MgZnO2(Pmc21):Ce_Mg 6.25%, 1.3×10²¹ cm⁻³, non-SOC calculation, ordered alloy host at its undoped r2SCAN lattice constants, periodic neutral impurity array; TASK on r²SCAN geometries (remark: not checked against measurements; one dopant per cell can't show mixed charge states); number of free electrons per dopant: 1
alpha-gallium oxide (R-3c, rhombohedral), Si_i, charge state +4, free-carrier scattering neglected, defect concentration 1 × 10²⁰ cm⁻³; r²SCAN + T-matrix and Boltzmann transport (remark: this method missed its lab check on dopants that give free carriers; the defect's scattering is probably a little low); mean phonon-defect scattering rate from the force-constant change alone (1.5 THz): 13 ns⁻¹; mean phonon-defect scattering rate from the force-constant change alone (2 THz): 43 ns⁻¹; mean phonon-defect scattering rate from the force-constant change alone (3 THz): 270 ns⁻¹; mean phonon-defect scattering rate from the force-constant change alone (4 THz): 210 ns⁻¹; mean phonon-defect scattering rate from the force-constant change alone (6 THz): 200 ns⁻¹; mean phonon-defect scattering rate from the force-constant change alone (8 THz): 260 ns⁻¹
diamond (carbon), Al_C-B_C associate, charge -1, spin 1/2, about C3v symmetry, nucleus: C with 4 C at 1.52 to 1.54 Å, 3.68 Å from the atom with the most spin, mean of 3 alike; DD-PBE0 on HSE06 geometries; isotropic ¹³C hyperfine coupling a: 13.5 MHz; axial ¹³C hyperfine coupling b (A∥ = a + 2b): 1.79 MHz; net spin on the atom (in its Voronoi cell): 0.013 electrons
amorphous gallium zinc oxide with an atomic Ga:Zn ratio of 5:1, O atom (bonded to 2 Ga and 1 Zn; to 3 Ga and 1 Zn without the defect; 3.49 Å from the defect) at an O vacancy holding two H (charge +2; as one H on metal and a hydroxyl; the missing O was bonded to 3 Ga; nearest metals Ga at 1.9 Å, Ga at 2.0 Å, Ga at 2.1 Å, Zn at 3.0 Å and Ga at 3.1 Å); HSE06 on r²SCAN geometries (remark: such values missed their lab check; a learned potential made the glass); quadrupole coupling C_Q of ¹⁷O: 3.50 MHz
the reaction CH2CHCH2* → CH2CHCH* + H* on Ni-terminated δ-Ni2Si(100) (axes b < a < c) precovered with 11.5 Si per nm², 1.05 nm² cell; optB88-vdW//rev-vdW-DF2 (remark: the same calculation in rev-vdW-DF2 missed its lab check on clean surfaces' barriers; the surface itself rearranges; the barrier may be too high, as the path starts above the reactants' lowest state); activation barrier from the adsorbed reactant: 1.52 eV
N2H4(a) → NH2NH(a) + H(a) on the Mo(110) surface with a preadsorbed chlorine density of 5.3 atoms/nm², surface cell area 1.12 nm²; harmonic transition-state theory on r²SCAN+rVV10//rev-vdW-DF2 (remark: the same calculation in rev-vdW-DF2 missed its lab check on clean surfaces' barriers; the layer rearranges into a higher form than its reference, and a lower one may exist; any barrier to entering the layer is left out); log10 of the reaction probability per collision from the gas (300 °C, if the layer doesn't block it): 0.0
a Si vacancy near the interface of Si2N2O on Si(001), 9.0 Å into the Si from interface 2, at a site bonded to 4 Si; HSE06 (remark: one site in one model; a nearby site is lower; a lower state of another sort isn't counted; a broken-symmetry spin state; this method missed its lab check); effective correlation energy U (charge +1): 0.14 eV
Ir-Al compound IrAl (Pm-3m, cubic); PBEsol on r²SCAN geometries; formation energy: -0.93 eV/atom; vs measured: formation enthalpy -185 kJ/mol (by direct synthesis calorimetry)
a-Si3N4 (NH2 areal density = 4.3 nm⁻², NH areal density = 4.3 nm⁻²), etch step (*N)3Si(NH2) + HF(g) → (*N)3SiF + NH3(g) (HF replacing NH2, with a neighbouring group of the surface as the proton's relay), Si site with initial Si-N bond lengths of 1.72, 1.75, 1.77 and 1.77 Å, cleavage of the 1.72 Å bond, 1.16 nm² surface cell; transition-state theory on HSE06-D3(BJ)//r²SCAN+rVV10 (remark: r2SCAN+rVV10 missed its lab check on barriers; its edge-sharing tetrahedra may be unusually reactive; one patch of a glass that a learned potential made; one site of one small amorphous model; the surface is metastable, as it has a lower form); log10 of the rate of crossing the barrier in s⁻¹ (from the gas at 1 Torr, per free site, 250 °C): -3.4; log10 of the rate of crossing the barrier in s⁻¹ (from the gas at 1 Torr, per free site, 600 °C): -1.4; log10 of the rate constant of crossing the barrier in s⁻¹ (from the adsorbed state, 25 °C): -12.1; log10 of the rate constant of crossing the barrier in s⁻¹ (from the adsorbed state, 250 °C): -1.7; log10 of the rate constant of crossing the barrier in s⁻¹ (from the adsorbed state, 600 °C): 3.7
silicon (100) surface in the 2×1 reconstruction with one chlorine atom bonded to each dimer atom, C atom (in CH3Zn; bonded to 3 H and Zn) of reacted ZnMe2 (split into CH3ClZn (with Cl from the slab, with no bond to the surface) and CH3 (on Si)), θ = 0.85 nm⁻²; HSE06 ΔSCF on r²SCAN+rVV10 geometries (remark: not checked against measurements; other products may be lower); core-level C 1s binding-energy shift (relative to C bonded to 3 H and Zn in gaseous ZnMe2): -0.41 eV
a-InGaZnO (In:Ga:Zn = 5:1:6), O atom (bonded to 3 In and 1 Zn at 1.97 to 2.21 Å), melt-quench model no. 7, without defects; r²SCAN with semicore states (remark: such values missed their lab check; a learned potential made the glass; the sign means little, as η is near 1); quadrupole coupling C_Q of ¹⁷O: -1.67 MHz
α-quartz silica, Sn_Si-F_i associate, lowest-energy configuration for each charge state; HSE06 (remark: the supercell may bias an open shell's anisotropy; not checked against measurements); lowest principal value of the elastic dipole (positive if it expands the crystal) (charge 0): 2.0 eV; middle principal value of the elastic dipole (positive if it expands the crystal) (charge 0): 4.7 eV; highest principal value of the elastic dipole (positive if it expands the crystal) (charge 0): 12.2 eV
monoclinic HfO2 (P21/c), N on O's site next to N on O's site, on the O site with 3 Hf neighbours at a mean 2.08 Å and the O site with 3 Hf neighbours at a mean 2.08 Å, net spin 1 μB at charge +3 and 2 μB at charge +2, in a metastable form at charge +3; DD-r²SCAN + one-dimensional multiphonon theory with HSE06 coupling (remark: it has rearranged away from the named sites; the spin is unsure; the host also self-traps holes; the repulsion is overstated; such values missed their lab check badly, and real capture can be far faster); direct multiphonon capture cross-section at 300 K (hole capture at charge +2): 1.8e-21 cm²
zinc telluride (F-43m, cubic), Sb_Zn, net spin moment: 0 μB for charge +1, 1 μB for charge 0; HSE06 (remark: such values missed their lab check); relaxation energy (charge +1, from the geometry of charge 0): 0.65 eV; relaxation energy (charge 0, from the geometry of charge +1): 0.76 eV
cuprous oxide (Pn-3m, cubic), interstitial nickel (Ni_i) diffusion, path: the lowest for long-range travel, charge +1; PBEsol (remark: a rival form or path lies close; the supercell may bias an open shell's anisotropy; not checked against measurements); slope of the migration barrier with tensile biaxial strain in the (001) plane (minimum over orientations): -13 meV/%; slope of the migration barrier with tensile biaxial strain in the (001) plane (maximum over orientations): 29 meV/%; slope of the migration barrier with tensile strain under uniaxial stress along [110] (minimum over orientations): -31 meV/%; slope of the migration barrier with tensile strain under uniaxial stress along [110] (maximum over orientations): 27 meV/%
amorphous In-Zn oxide (In:Zn = 5:1), O atom (bonded to 4 In; 2.80 Å from the defect) at interstitial H (charge +1; as a hydroxyl; nearest metals Zn at 2.4 Å, In at 2.6 Å, In at 2.7 Å, In at 2.8 Å and Zn at 2.8 Å); LAK on r²SCAN geometries (remark: such values missed their lab check; a learned potential made the glass); quadrupole coupling C_Q of ¹⁷O: 3.63 MHz